Simulation summary

Crystal  Symmetry  Case  Theory  Remark  Atomic volume [A^3/atom]  experiment
Ir1 W3  Pm-3n  -  HSE06 hybrid DFT  -  15  -
HfMoN2  P-6m2  -0.75% biaxial strain in the (10-10) plane  r2SCAN meta-GGA  -  11  -
HgInTeI  P3m1  -1.6% biaxial strain in the (0001) plane  rVV10  -  37  -
Ge1 Ni2 S4  Fd-3m  ε_biax = -1.5% in the (001) plane  PET-OMat-S (machine-learned potential)  -  17  -
Cu2ZnGeS4  Ama2  -  MACE-MPA-0 (machine-learned potential)  -  19  -
C1 Mo1 Nb1 Si1  R3m  at 3 GPa  r2SCAN meta-GGA  -  13  -
Zr2PdLi3Al2  P3m1  -  HSE06 hybrid DFT  doubtful: this method may have relaxed the cell to another structure than the given one  18  -
Ge2 V1  P6_222  -  HSE12  -  14  -
Ge2 Pt2 Zn1  P-3m1  at 8 GPa  PET-MAD-S 1.6 (machine-learned potential)  -  16  -
Al1 Pt6 Y2  C2/m  ε_biax = -1.5% in the (001) plane  DFT (PBEsol)  -  17  -
As2 Cs1 S7 V1  C2  -  MACE-MPA-0 (machine-learned potential)  doubtful: it relaxed to a cell whose proportions differ from the given one's by over 8%  28  -
Ca2ZnNSb  P21/m  -  DFT (PBEsol)  -  21  -
vacancy-ordered double perovskite Rb2PtCl6  -  ε_biax = -0.5% in the (001) plane  r2SCAN meta-GGA  -  28  unstrained Rb2PtCl6 (Fm-3m): volume 26.82 Å³/atom (diffraction)
Bi1 P3 Y4  Pm-3m  at 2 GPa  DFT (PBEsol)  -  24  -
delta-AuSn  -  -  LAK  -  25  volume 22.35 Å³/atom (diffraction)
BaSc2Te4O12  P-1  -2.4% uniaxial strain along [100]  r2SCAN meta-GGA  -  17  -